DFT results

Compound  Space group  System  experimental value  Method  Remark  Computed smallest direct gap [eV]
zinc-blende aluminum nitride  -  (110) in-plane biaxial strain of -0.8%  AlN (F-43m): smallest direct gap = 5.93 eV (film, spectroscopic ellipsometry)  HSE06@PBE  -  5.423
InAl₃B₂N₆  P3m1  -  -  HSE06@PBE  -  2.072
yttrium scandate  R-3c  -  -  mBJ  -  5.187
lanthanum tantalate  P2₁  -  -  DFT-HSE06  -  4.118
ZrSnS₃Se  P3m1  -  -  GW (G0W0@PBE)  -  2.042
HfZr₂SiO₈  Pm  -  -  DFT-HSE06  -  4.472
GeSn₂N₄  Pm  -  -  HSE06@PBE  -  1.678
ordered In₀.₅Al₁.₅O₃  R3  (10-10) in-plane biaxial strain of +0.75%  -  PBE0@PBE  -  5.905
WSe3  P4/mbm  -0.75% biaxial strain in the (001) plane  -  HSE06@PBE  -  1.156
ordered In₀.₅Ga₀.₅Se  P-6m2  same cell size and shape as InGaS₂  -  DFT (LDA)  -  0.958
vacancy-ordered double perovskite cesium tin(IV) chloride  -  -  band gap = 3.9 eV (vacancy-ordered double perovskite)  r²SCAN0  -  5.081
calcium scandium zirconium oxide CaSc₂ZrO₆  P2₁/c  -  -  DFT-PBEsol  -  3.264
cubic perovskite BZO  -  -1.2% uniaxial deformation along [001]  unstrained BaZrO3 (cubic perovskite, Pm-3m): smallest direct gap = 4.86 eV (UV-visible transmittance)  DFT (LDA)  -  3.215
SbOCl₃  P4₂/mnm  under 1.5 GPa pressure  -  r²SCAN+rVV10  -  2.081
Rb2SeBr6  Fm-3m  -  -  DFT-r2SCAN  -  2.288
Ga4As3P  Cm  -1% biaxial strain in the (001) plane  Ga4As3P (alloy, F-43m): band gap = 1.72 eV (film, photoluminescence)  HSE06@PBE  -  1.504
CaHgGeSe₃  P-6  -  -  HSEsol  -  1.922
Sb₂AsClI₂  Pmc2₁  -  -  HSE06@PBE  -  1.173
strontium tungsten oxide Sr₂WO₅  Pnma  (001) in-plane biaxial strain of +3%  unstrained Sr2WO5 (Pna21): band gap = 4.0 eV (powder, UV-vis diffuse reflectance)  PBE0@PBE  -  5.347
ordered In₀.₅Ga₀.₅N  P3m1  (10-10) in-plane biaxial strain of +1.5%  In0.5Ga0.5N (alloy, wurtzite, P63mc): band gap = 1.75 eV (film, 295 K, optical absorption)  DFT-PBEsol  doubtful: the gap is so narrow that the bands may be crossed or inverted  0.106
lanthanum bismuth aluminum oxide LaBiAl₂O₆  I-42m  under 1.5 GPa pressure  -  DFT-PBEsol  -  2.582
ZnO  P42/mnm  -  ZnO (P63mc): band gap = 3.37 eV (300 K)  DFT (LDA)  -  0.682
kalsilite (KAlSiO₄)  P6₃  -  -  HSE06@PBE  -  6.267
KLaTi2O6  I-42m  -  -  DFT-HSE06  -  3.478
ordered Mg₀.₅Zn₀.₅O  R-3m  (0001) in-plane biaxial strain of +0.8%  Mg0.5Zn0.5O (alloy, P63mc): band gap = 4.5 eV (film)  HSE06@PBE  -  4.782
titanium orthosilicate  F-43m  -  -  DFT-PBEsol  -  4.337
CuGaAsBr  I2₁2₁2₁  -2.25% uniaxial deformation along [100]  -  DFT-HSE06  -  1.114
B3 aluminum antimonide  -  +1% uniaxial deformation along [111]  unstrained AlSb (F-43m): smallest direct gap = 2.22 eV (300 K)  DFT-r2SCAN  -  1.991
Al4AsSb3  Cm  -  -  PBE0  -  2.119
Ga₂AlBN₄  Pm  -  -  GW (G0W0@PBE)  -  3.869
aluminum gallium nitride AlGa₂N₃  P-3m1  -  AlGa2N3 (alloy, P63mc): band gap = 4.09 eV (film, photoluminescence peak)  DFT-HSE06  -  3.798
ordered Hg₀.₅Zn₀.₅Te  P-4m2  -4.5% uniaxial deformation along [001]  -  HSE06@PBE  -  0.844